Computed values

At the DFT-r2SCAN level, AgPd2Te3Se3 [#146] (wavelength: 633, thickness: 10) shows a yellowness b* of 1, a chroma C* of 2, a share of sunlight that a flat surface absorbs of 24 %, a transmittance of daylight through a film 10 nm thick of 17 %, a width of the hyperbolic range of photon energy of 0.00 eV and a contrast of the reflectance between polarisations at 633 nm of 3 points. According to r2SCAN, for the best-conducting or the mean polarisation, BaZnSb2 [#139] has an energy of the lowest plasmon for the best-conducting or the mean polarisation of 12.08 eV. At the DFT-r2SCAN level, NaVSb2 [P-6m2] (element: Sb) shows a mean screening shift of Sb 3d5/2 of -0.02 eV. At the DFT-r2SCAN level, GdZrIr2H4 [#38] shows a density of 11.31 g/cm³, an energy above competing phases of 61 meV/atom, a cohesive energy of 4.81 eV/atom and a states at Fermi level of 0.22 per eV per atom. According to phonons alone in r2SCAN, at 300 K, Hf2Cd [#139] has a mean free path of electrons at 300 K of 3.9 nm. At the DFT-PBEsol level, La2ON [R-3m] shows a phonon-limited resistivity at 300 K of 16.8 μΩ cm. According to r2SCAN+rVV10, KNaAl2Te4 [#97] has a density of 4.30 g/cm³, an energy above competing phases of 7 meV/atom and a cohesive energy of 3.32 eV/atom. According to DFT-HSE06, AgGaSiSe4 [#17] has a theoretical band gap of 2.54 eV. As measured, AgGaSiSe4 (orthorhombic) has a band gap of 2.33 eV (300 K). At the optB86b-vdW level, demicheleite-(Cl) (BiSCl) [Pnma] shows an energy of formation of -0.79 eV/atom. In experiments on BiSCl (Pnma), the formation enthalpy is -0.717 eV per atom (give or take 0.023, at 298 K, from decomposition pressures). At the DFT-r2SCAN level, γ-TiH [#131] shows a phonon-limited resistivity at 300 K of 30.9 μΩ cm. At the r2SCAN+D4 level, NbS3-I [P-1] shows an energy of formation of -0.96 eV/atom. According to DFT-r2SCAN, double perovskite Ba2InTaO6 (remark: without LO-TO splitting) has a top optical phonon of 817 cm-1. At the DFT-r2SCAN level, Cu3Al3Ge8Se14 [#5] shows a density of 4.92 g/cm³, an energy above competing phases of 92 meV/atom and a cohesive energy of 3.54 eV/atom. According to r2SCAN with independent particles and HSE06's gap, Ba2HgAs2 [Pmmn] (gap: HSE06, wavelength: 1310, thickness: 500) has an electronic permittivity by independent particles of 11.14. At the DFT-r2SCAN level, AcAlSiH [P3m1] shows a density of 6.10 g/cm³, a cohesive energy of 4.08 eV/atom and a states at Fermi level of 0.391 per eV per atom. According to DFT-HSE06, SbB3O6 [#5] has a net moment of 0.00 μB/atom.